Calculated properties

GGA-PBE gives NiMnCs$_{2}$I$_{6}$ (P$\bar{3}$m1, No. 164) (-1.2% uniaxial strain parallel to [1$\bar{1}$00]) (remark: doubtful) a hole conductivity effective mass (directional harmonic mean) of 2.273 m_e.
GGA-PBE gives B2 GaNi (Pm$\bar{3}$m, No. 221) an electronic density of states near the Fermi level (within about 0.2 eV) of 0.450 states/eV per atom, a G$_{H}$ of 41.32 GPa, a Young's modulus (Voigt–Reuss–Hill average) of 113.6 GPa, a single-crystal elastic constant C11 of 171.2 GPa, a single-crystal elastic constant C12 of 141.7 GPa and a single-crystal elastic constant C44 of 79.70 GPa.
rigid-ion Morse (force field) gives Al$_{3}$ScO$_{6}$ (R3, No. 146) (+1.2% uniaxial strain parallel to [0001]) a strain energy of 1.392 meV/atom and a uniaxial stress σ (positive in tension) of 4.103 GPa.
r²SCAN gives NbKSe$_{3}$ (R3m, No. 160) a CBM effective mass of 0.42 m_e.
LDA predicts that NiPdPtFe (Pmmm, No. 47) (biaxial ε$_{∥}$ = +0.75%, (010) plane) has a volume of 12.8 Å³/atom.
PET-OMat-S (machine-learned potential) predicts that rock-salt ZnTe has a volume of 24.2 Å³/atom. Experiment gives ZnTe (F-43m) a volume of 28.08 Å³/atom (diffraction).
r²SCAN gives Hf3N2O3 (Cmc21) an enthalpy of formation of -3.02 eV/atom.
SevenNet-0 (machine-learned potential) gives Al$_{3}$Ir$_{2}$Mn$_{3}$ (P$\bar{6}$m2, No. 187) a G$_{H}$ of 41.96 GPa, a Young's modulus (Voigt–Reuss–Hill average) of 114.7 GPa, a single-crystal elastic constant C11 of 221.7 GPa, a single-crystal elastic constant C12 of 144.4 GPa, a single-crystal elastic constant C13 of 82.32 GPa and a single-crystal elastic constant C33 of 228.6 GPa.
HSE06@PBE predicts that CaF2 (Fm-3m) (+1% uniaxial strain along [001]) has a calculated band gap of 9.43 eV. Measurements on unstrained CaF2 (Fm-3m) find a band gap of 12.5 eV.
PBE+D3(BJ) gives CdS (F-43m) (on the lattice of CdSe) (remark: without LO-TO splitting) a highest Γ-point phonon frequency of 180 1/cm. Experimentally, CdS (F-43m) has a highest zone-centre phonon of 246 cm⁻¹ (film, 4.1 nm, 100 K, in situ resonant Raman).
LDA gives BiSbSe2Te (R3m) (-1.2% biaxial strain in the (0001) plane) a minimum optical phonon frequency ω$_{min}$ at the Γ point (imaginary modes negative) of 52.67 1/cm.
PET-OMAD-S+D3(BJ) (machine-learned potential) predicts that Ga$_{4}$In$_{2}$P$_{5}$As (Cm, No. 8) (-2.4% uniaxial strain parallel to [100]) has a volume of 21.4 Å³/atom.
PET-OMat-S+D3(BJ) (machine-learned potential) gives ordered AlAs$_{0.5}$Sb$_{0.5}$ (R3m, No. 160) (biaxial ε$_{∥}$ = -0.8%, (0001) plane) a minimum optical phonon frequency ω$_{min}$ at the Γ point (imaginary modes negative) of 53.91 1/cm.
HSE06@PBE gives Sn$_{2}$HfO$_{6}$ (I4/mmm, No. 139) a calculated band gap of 2.18 eV.
GGA-PBEsol predicts that Pb$_{2}$AuZr (P4/nmm, No. 129) has a density of 12.80 g/cm^3, a mean nearest-neighbour (NN) spacing of 3.023 angstrom, a lattice parameter a of 4.435 angstrom, a length of lattice vector c of 9.267 angstrom and an average of the 12 shortest interatomic distances from the Au site of 3.045 angstrom.
rev-vdW-DF2 gives Mo4SSeTe6 (P3m1) an enthalpy of formation of -0.37 eV/atom.
r²SCAN gives Au$_{4}$CeSi$_{2}$ (Cmmm, No. 65) (biaxial ε$_{∥}$ = +3%, (100) plane) a calculated band gap of 0.00 eV.
rev-vdW-DF2 predicts that SnGe (P63mc) has a G$_{H}$ of 27.37 GPa, a Young's modulus (Voigt–Reuss–Hill average) of 67.96 GPa, a single-crystal elastic constant C11 of 84.10 GPa, a single-crystal elastic constant C12 of 28.13 GPa, a single-crystal elastic constant C13 of 17.87 GPa and a single-crystal elastic constant C33 of 98.60 GPa.
GGA-PBE gives wurtzite InSb (P6$_{3}$mc, No. 186) (remark: doubtful) a single-crystal elastic constant C44 of 15.22 GPa, an isotropic Poisson ratio (VRH) of 0.291, a H$_{V}$ (empirical estimate) of 2.715 GPa, a longitudinal acoustic velocity (polycrystalline average) of 3.359 km s⁻¹, a polycrystalline shear wave velocity of 1.825 km s⁻¹ and a Θ$_{D}$ (elastic) of 182.9 K. In experiments on InSb (F-43m), the Poisson's ratio is 0.298 (isotropic average of measured elastic constants), the longitudinal speed of sound is 3.4 km/s and the transverse speed of sound is 1.91 km/s (293 K). In experiments on InSb (sphalerite, F-43m), the Vickers hardness is 220 kgf/mm² (square pyramid, H50). In experiments on InSb (zincblende, F-43m), the Debye temperature is 205 K (from elastic constants, referred to 0 K).
PW91 gives NiO (R-3m) a magnetic moment of 0.00 Bohr magnetons per atom.
r²SCAN gives NaAgMnF6 (P42nm) a magnetic moment of 0.33 Bohr magnetons per atom.
SevenNet-l3i5 (machine-learned potential) predicts that Co$_{3}$Pd$_{3}$Si$_{2}$ (Pmmm, No. 47) (remark: without LO-TO splitting) has a highest Γ-point phonon frequency of 296 1/cm.
WC gives PtFe (Pm$\bar{3}$m, No. 221) (remark: not the ground state) a magnetic moment of 1.71 Bohr magnetons per atom. When PtFe (P4/mmm) is measured, the saturation moment per atom is 1.7 μB (magnetization).
GGA-PBE predicts that NbTaV$_{2}$O$_{8}$ (Imm2, No. 44) (-1.6% uniaxial strain parallel to [010]) has a magnetic moment of 0.33 Bohr magnetons per atom.
MACE-MPA-0 (machine-learned potential) gives Zn$_{5}$CdTe$_{6}$ (C222, No. 21) a volume of 27.4 Å³/atom.
GGA-PBE gives h-WO$_{3}$ (P6/mmm, No. 191) (-1% uniaxial strain parallel to [11$\bar{2}$0]) (remark: doubtful) a hole conductivity effective mass (directional harmonic mean) of 1.914 m_e.
LDA predicts that Al$_{3}$Ga$_{2}$P$_{3}$As$_{2}$ (Cm, No. 8) (biaxial ε$_{∥}$ = -3%, (100) plane) has a calculated minimum direct energy gap of 1.631 eV.
PBE0@PBE predicts that SnZr$_{2}$Hf$_{2}$S$_{10}$ (P$\bar{3}$m1, No. 164) ((0001) in-plane biaxial strain of +1.5%, no out-of-plane cell relaxation) has a calculated minimum direct energy gap of 3.217 eV.
PET-OMat-S (machine-learned potential) predicts that Al$_{2}$Cu$_{2}$SSe$_{3}$ (C2, No. 5) has a bulk modulus K of 69 GPa.
r²SCAN predicts that orthorhombic PtSi (at 6 gigapascals) has an electronic density of states near the Fermi level (within about 0.2 eV) of 0.218 states/eV per atom.
GGA-PBEsol predicts that HgMnF4 (P-43m) has a density of 4.986 g/cm^3, a mean nearest-neighbour (NN) spacing of 1.985 angstrom, a lattice parameter a of 4.797 angstrom and an average of the 4 shortest interatomic distances from the Hg site of 2.215 angstrom.
GGA-PBE predicts that HfMnO$_{3}$ (R$\bar{3}$, No. 148) has a density of 7.599 g/cm^3, a mean nearest-neighbour (NN) spacing of 2.061 angstrom, a lattice parameter a of 5.417 angstrom, a length of lattice vector c of 14.52 angstrom and an average of the 6 shortest interatomic distances from the Hf site of 2.103 angstrom.